r²SCAN run on Pb2HgS2Te (Cm) finished: hole mass (harmonic mean over directions) = 0.409 m_e, shear modulus (Hill average) = 12.74 GPa, Young's modulus (Hill average) = 32.50 GPa, Poisson's ratio (Hill average) = 0.275, longitudinal speed of sound in a polycrystal = 2.351 km/s
TPSS run on Ca2FeO6Ta (P4/mmm, No. 123) finished: calculated band gap = 0.00 eV
r2SCAN+D3(BJ) run on BrC5F3OS (P21/c, No. 14) (remark: doubtful: it relaxed to a cell whose proportions differ from the given one's by over 8%) finished: hole mass (harmonic mean over directions) = 3.116 m_e
PET-OMat-S+D3(BJ) (machine-learned potential) run on C4H8N10O8 (P-1, No. 2), at 3 GPa finished: volume = 8.7 Å³ per atom; vs lab value: C4H8N10O8 (P-1) at ambient pressure: volume = 9.79 Å³/atom (296 K, diffraction)
rev-vdW-DF2 run on Sb2STe2 (Cm) finished: volume = 29.5 Å³ per atom
PBEsol run on AgAsC2Mn4 (P-6m2, No. 187) finished: bulk modulus = 176 GPa
r²SCAN run on BiFe2Pd9 (I4/mmm, No. 139), at 2.5 GPa (remark: not the ground state) finished: density of states within about 0.4 eV of the Fermi level = 0.629 states/eV per atom, spin polarisation near the Fermi level = -40.99 %, largest spin moment on one atom = 3.625 μB
SevenNet-l3i5 (machine-learned potential) run on Zn3Si2GeP6 (C2) finished: volume = 19.7 Å³ per atom
SevenNet-l3i5 (machine-learned potential) run on Cu2O4ScY (P-3m1, No. 164) finished: formation energy = -2.34 eV per atom
r²SCAN run on Fe5Hg (Cmmm, No. 65) finished: volume = 13.3 Å³ per atom
PBEsol+DMFT run on NbS5SeSn2 (P3m1, No. 156) finished: largest lasting moment of a d shell in the paramagnet = 0.239 μB, largest instantaneous moment of a d shell = 1.700 μB, mass enhancement of the quasiparticles = 1.177
HSE06 run on Ba5Sb2OTe (P4/mmm) finished: formation energy = -1.74 eV per atom
HSE06 run on chalcopyrite-type CuN2P, -0.8% biaxial strain in the (100) plane finished: electron effective mass = 0.38 electron masses
r²SCAN run on Cs2IrO6Rb (Fm-3m, No. 225) finished: formation energy = -1.11 eV per atom
HSE06 run on AgAu7 (Fm-3m, No. 225) finished: calculated band gap = 0.00 eV
PBEsol run on AlTa5 (Cmmm, No. 65) finished: formation energy = -0.06 eV per atom
M06 run on B3Ga2N6Sc (P-62m, No. 189) finished: calculated band gap = 3.03 eV
HSE06 run on CGd2N2O2 (P-3m1, No. 164), +1.5% biaxial strain in the (0001) plane, other dimensions held finished: hole mass (harmonic mean over directions) = 2.904 m_e, largest spin moment on one atom = 6.933 μB
r²SCAN run on NiSr3 (P6322, No. 182) (remark: doubtful: the average over energy may be far from the value at the Fermi level itself, and can even change the other way) finished: density of states within about 0.2 eV of the Fermi level = 0.554 states/eV per atom
PBEsol run on RbAlSbH (P63mc) finished: lowest optical phonon at the zone centre (negative if imaginary) = 43.09 cm⁻¹, mean electronic relative permittivity = 7.009, long-wavelength refractive index (mean over directions) = 2.647
PBEsol run on AlBiGa2N4 (I-4, No. 82) finished: volume = 13.0 Å³ per atom
r2SCAN+rVV10 run on V2AlN (P63/mmc) finished: formation energy = -0.92 eV per atom
r²SCAN run on P5Sc4Ta (Immm, No. 71) finished: density of states within about 0.2 eV of the Fermi level = 0.240 states/eV per atom
PBEsol run on CoNi2Al3 (P4/mmm), on the lattice of CoNi2Ga3 (remark: doubtful: two programs disagree under PBEsol) finished: elastic constant C11 = 256.7 GPa, elastic constant C33 = 209.1 GPa, Poisson's ratio (Hill average) = 0.281, longitudinal speed of sound in a polycrystal = 6.852 km/s